orthorhombic As<sub>4</sub>IrNiRu<sub>2</sub>Sr<sub>2</sub> (C222) by DFT-PBEsol -> lowest optical phonon at the zone centre (negative if imaginary) 45.91 cm⁻¹
Rb2Te (P4/nmm) by DFT-PBEsol -> formation energy -0.94 eV/atom
orthorhombic C<sub>2</sub>TaV<sub>2</sub> (Immm) by DFT-PBEsol -> formation energy -0.62 eV/atom
rhombohedral BaPtSrZn (R3m) by hybrid DFT (HSE06) -> formation energy -0.62 eV/atom
tetragonal KNbO<sub>3</sub> by DFT (r2SCAN) -> formation energy -2.78 eV/atom; vs lab value: KNbO3 (orthorhombic perovskite, Amm2): formation enthalpy -1336 kJ/mol (powder, 298 K, oxide melt solution calorimetry with thermochemical cycle)
rhombohedral La<sub>2</sub>MgO<sub>6</sub>Si (R-3) by RPA@r2SCAN -> formation energy -3.45 eV/atom
tetragonal Au<sub>3</sub>LiY<sub>4</sub> (P4/mmm) by PET-MAD-S 1.6 (machine-learned potential) -> formation energy -0.68 eV/atom
tetragonal PbTa<sub>2</sub> (I4/mmm) by SOGGA -> formation energy 0.28 eV/atom
hexagonal Au<sub>3</sub>SrZn<sub>2</sub> (P6/mmm) by hybrid DFT (HSE06) (remark: doubtful: it includes the strain energy of another functional's geometry) -> formation energy -0.45 eV/atom
rhombohedral BiHf<sub>2</sub>NaO<sub>6</sub> (R3) by r2SCANh -> theoretical smallest direct gap 4.434 eV
monoclinic La<sub>3</sub>Rh<sub>4</sub>Y (Cm) by N12 -> density of states within about 0.4 eV of the Fermi level 0.518 states/eV per atom, energy of mixing from LaRh and YRh in the Cmcm structure 3.905 meV/atom
monoclinic AsGePZn (Cc) by mTASK -> hole mass (harmonic mean over directions) 0.206 m_e
orthorhombic AsBi<sub>2</sub>Mg<sub>4</sub>O<sub>12</sub>P (Amm2), at 1.5 gigapascals by DFT-PBEsol -> lowest optical phonon at the zone centre (negative if imaginary) -53.57 cm⁻¹, mean electronic relative permittivity 3.669, long-wavelength refractive index (mean over directions) 1.916
trigonal Ba<sub>3</sub>HfO<sub>9</sub>SnZr (P3m1) by hybrid DFT (HSE06) -> theoretical smallest direct gap 5.904 eV
trigonal HgMg<sub>2</sub>Te<sub>6</sub>Zn<sub>3</sub> (P3m1) by SevenNet-l3i5 (machine-learned potential) -> volume 32.4 Å³/atom
SrZnSb (P63/mmc) by hybrid DFT (HSE06) -> density of states within about 0.2 eV of the Fermi level 0.430 states/eV per atom